Compound & Symmetry & lab value & Functional & Formation enthalpy [eV atom⁻¹] \\
\hline
Eu$_{2}$Mn$_{5}$Al$_{12}$ & R$\bar{3}$m, no. 166 & - & r2SCAN & -0.32 \\
rock-salt AgF & Fm-3m & formation enthalpy = -205 kJ/mol, or -1.06 eV per atom (at 298 K, from a thermochemical table) & r2SCAN & -1.14 \\
Nb$_{20}$Co$_{3}$Pt$_{6}$Al & P2/m, no. 10 & - & r2SCAN & -0.41 \\
Rb$_{2}$TaNbO$_{6}$ & P4mm, no. 99 & - & r2SCAN & -2.76 \\
Ba$_{4}$Nb$_{2}$O$_{9}$ & P321, no. 150 & - & MS2 & -3.00 \\
KCa$_{2}$Ni$_{2}$Os$_{4}$P$_{6}$ & I4/mmm, no. 139 & - & r2SCAN & -0.71 \\
V$_{3}$Mo$_{2}$B$_{12}$ & P6/mmm, no. 191 & - & r2SCAN & -0.49 \\
Ta$_{3}$In$_{2}$C$_{2}$ & P$\bar{3}$m1, no. 164 & - & r2SCAN & -0.48 \\